DFT results

## NbCo4Al3 (I4/mmm), (001) biaxial strain, ε = +2%
SCAN+rVV10 results
calculated electronic band gap: 0.00 eV

## LaPtAlGe (Cmcm), -1% uniaxial strain along [010]
DFT-r2SCAN results
cell length a: 4.354 Å
unit cell dimension b: 17.80 Å
length of lattice vector c: 4.338 Å
mass per unit volume: 8.566 g cm⁻³
mean nearest-neighbour (NN) spacing: 2.678 Å
minimum distance from Ge to its nearest neighbors: 2.454 Å

## Nb4Al (Fmmm), +1.5% uniaxial strain along [001]
DFT-PBEsol results
D(E) averaged from about 0.2 eV below to about 0.2 eV above EF: 0.967 states/eV per atom
strain energy per atom: 2.100 meV per atom
axial stress under uniaxial loading (tensile positive): 2.642 GPa

## LiLa2AgO2S2 (P-4m2)
vdW-DF-C09 results
directionally averaged hole effective mass (harmonic mean): 0.624 m_e

## FeCo3Zn4 (P4/mmm), in the FeCo3Al4 lattice
DFT-PBEsol results
mean nearest-neighbour (NN) spacing: 2.434 Å
⟨d⟩ from the Zn site to its 8 NNs: 2.449 Å

## GaS2 (P-1)
HSE06+D3 results
bulk modulus B: 20 GPa

## InGa2Sc3N6 (Amm2), (001) biaxial strain, ε = +1%
DFT-PBEsol results
conduction-band effective mass: 0.09 m_e

## silver phosphate (P-43n), uniaxially strained by +1.6% along [001]
DFT-HSE06 results
mean atomic volume: 14.0 Å³/atom
lab value: unstrained Ag3PO4 (P-43n): volume = 13.68 Å³/atom (diffraction)

## Ca2W2N5 (C2/m)
TM results
D(E) averaged from about 0.2 eV below to about 0.2 eV above EF: 0.192 states/eV per atom

## AgAu2Sn (Cmc21)
DFT-PBEsol results
cell length a: 3.157 Å
unit cell dimension b: 10.76 Å
length of lattice vector c: 8.958 Å
mass per unit volume: 13.54 g cm⁻³
mean nearest-neighbour (NN) spacing: 2.800 Å

## LuIn3C3 (P6_3/mmc)
PET-OMat-S (machine-learned potential) results
bulk modulus B: 106 GPa

## body-centered cubic potassium
DFT-PBEsol results
remark: doubtful
cell length a: 5.149 Å
mean nearest-neighbour (NN) spacing: 4.459 Å
lab value: a = 5.344 Å

## GaAl4Sb2As3 (I-4m2)
DFT-HSE06 results
calculated electronic band gap: 1.41 eV

## PtNiAl2 (Fm-3m)
DFT-PBEsol results
remark: without LO-TO splitting
highest optical phonon frequency at Γ: 321 1/cm

## IrCo5Ni (Cmmm)
MACE-MPA-0 (machine-learned potential) results
mean atomic volume: 11.5 Å³/atom

## Cd3Zn2Se3Te2 (Cm), -0.75% uniaxial strain along [100]
evGW0@r2SCAN results
calculated electronic band gap: 1.59 eV

## NiCo2Cu2Al (Imm2)
DFT-r2SCAN results
D(E) averaged from about 0.2 eV below to about 0.2 eV above EF: 0.563 states/eV per atom
spin polarization near EF: -44.82 %
highest spin magnetic moment among all atomic sites: 1.800 μ_B

## tetragonal calcium titanate perovskite, uniaxially strained by +0.8% along [100]
DFT-PBEsol results
remark: doubtful
directionally averaged hole effective mass (harmonic mean): 1.955 m_e

## perfluoropentacene (P2_1/c), (010) biaxial strain, ε = -2%
DFT (LDA) results
conduction-band effective mass: 3.06 m_e

## BaScB2O6 (R-3)
MACE-MPA-0 (machine-learned potential) results
mean atomic volume: 13.5 Å³/atom

## L10 iron palladium, parallel magnetic moments
DFT-PBEsol results
D(E) averaged from about 0.4 eV below to about 0.4 eV above EF: 0.743 states/eV per atom
spin polarization near EF: -58.43 %
highest spin magnetic moment among all atomic sites: 2.875 μ_B
lab value: FePd (P4/mmm): ordered moment = 3.01 μB (for Fe, extrapolated from room temperature to 0 K, by neutron diffraction)

## Mn2Fe5Pd (P4mm)
DFT-r2SCAN results
net spin moment: 2.60 μ_B/atom

## C4H10Se (P2_1), under 4 GPa
r2SCAN+D3(BJ) results
conduction-band effective mass: 0.92 m_e

## PbGe2SeTe2 (I4/mmm)
DFT (LDA) results
conduction-band effective mass: 0.12 m_e